Calculated properties

When SnGe in Imm2 is calculated with r²SCAN, the cell volume per atom is 28.8 Å³ per atom.

When BaCd2P2 in P-3m1 (-2.4% biaxial strain in the (0001) plane) is calculated with PBE, the strain energy is 11.12 meV atom⁻¹ and the direction-averaged in-plane stress σ$_{ip}$ (positive for tension) is -2.937 GPa.

When CoCdO$_2$ in P$\bar{4}$m2 (-1% uniaxial strain along [110]) is calculated with PBEsol (remark: doubtful), the electronic density of states near the Fermi level (within about 0.4 eV) is 0.499 states/eV per atom.

Experiment gives unstrained ScLiCs2Cl6 (R-3m) a volume of 27.66 Å³/atom (diffraction). We ran PBEsol on rhombohedral ScLiCs₂Cl₆ in R3̄m, No. 166 (biaxial ε_∥ = +1.2%, (101̄0) plane) and found that its cell volume per atom is 27.1 Å³ per atom.

When Cr$_2$V$_3$C in P4$_1$32 is calculated with PBE, the formation enthalpy is -0.09 eV per atom.

Experiment gives Al (Fm-3m) at ambient pressure a plasma energy of 14.76 eV (Drude fit to measurements, epsilon infinity taken as 1) and a product of resistivity and mean free path of 7.6 10⁻¹⁶ Ω m² (single crystal, by Fuchs' model, residual resistivity against thickness). When face-centered cubic Al (at 4 GPa) is calculated with PBEsol, the electronic density of states near the Fermi level (within about 0.2 eV) is 0.377 states/eV per atom, the mean Fermi velocity ⟨v$_F$⟩ is 14.82 10⁵ m/s, the orientationally averaged unscreened plasma frequency is 12.46 eV and the direction-averaged resistivity scaling figure of merit (ρ$_{0λ}$) is 4.979 10⁻¹⁶ Ω m².

As measured, Ti (Im-3m) has a volume of 17.68 Å³/atom (298 K, diffraction). We ran PET-MAD-S 1.6 (machine-learned potential) on body-centered cubic Ti and found that its cell volume per atom is 17.3 Å³ per atom.

When Zr3Si3N8 in R3 is calculated with r2SCAN+rVV10, the conduction-band effective mass is 1.08 mₑ.